Simulation summary

SnWS3Se (No. 156), -1% biaxial strain in the (0001) plane by PBE+D3(BJ) -> a 3.322 angstrom, c-axis length 12.54 angstrom, calculated density 6.620 g/cm^3, mean nearest-neighbour distance 2.523 angstrom, minimum first-shell distance around W 2.446 angstrom, largest W–ligand distance in the first coordination shell 2.447 angstrom
V4TiSi3 (No. 140), -1.2% biaxial strain in the (001) plane by r²SCAN -> a 9.394 angstrom, c-axis length 4.726 angstrom, calculated density 5.350 g/cm^3, mean nearest-neighbour distance 2.440 angstrom, minimum first-shell distance around Si 2.363 angstrom, largest Si–ligand distance in the first coordination shell 2.732 angstrom
K2TeOF4 (No. 63), at 5 GPa by r²SCAN -> a 6.071 angstrom, cell length b 12.43 angstrom, c-axis length 6.407 angstrom, calculated density 4.092 g/cm^3, mean nearest-neighbour distance 2.136 angstrom, minimum first-shell distance around F 2.053 angstrom [experimental value: K2TeOF4 (Cmcm): a = 6.3, b = 13.989, c = 6.517 Å (diffraction, on the paper's own axes)]
Ni2FeAg3O6 (No. 12) by PBE+U -> a 16.24 angstrom, cell length b 3.005 angstrom, c-axis length 6.067 angstrom, interaxial angle β in the conventional cell 111.4 degrees
niobium dioxide (No. 88) by GGA-PBE -> a 9.721 angstrom, c-axis length 6.043 angstrom, calculated density 5.811 g/cm^3, mean nearest-neighbour distance 1.959 angstrom [experimental value: NbO2 (tetragonal, I41/a): density = 5.9 g/cm³ (theoretical density)]
α-zirconium (No. 194), +1% uniaxial strain along [0001] by GGA-PBE -> a 3.220 angstrom, c-axis length 5.231 angstrom, calculated density 6.449 g/cm^3, mean nearest-neighbour distance 3.209 angstrom, minimum first-shell distance around Zr 3.209 angstrom, largest Zr–ligand distance in the first coordination shell 3.220 angstrom [experimental value: unstrained Zr (hexagonal, P63/mmc): density = 6.49 g/cm³; unstrained Zr (α, hP2, P63/mmc): a = 3.231 Å]
Pd8PI (No. 81) by GGA-PBE -> a 5.304 angstrom, c-axis length 5.889 angstrom, calculated density 10.12 g/cm^3, mean nearest-neighbour distance 2.409 angstrom, minimum first-shell distance around Pd 2.357 angstrom, largest Pd–ligand distance in the first coordination shell 2.414 angstrom
ordered Hf0.5Ti0.5N (No. 123), -1.6% uniaxial strain along [110] by GGA-PBEsol -> a 3.073 angstrom, c-axis length 4.376 angstrom, calculated density 10.22 g/cm^3, mean nearest-neighbour distance 2.153 angstrom, minimum first-shell distance around N 2.153 angstrom, largest N–ligand distance in the first coordination shell 2.193 angstrom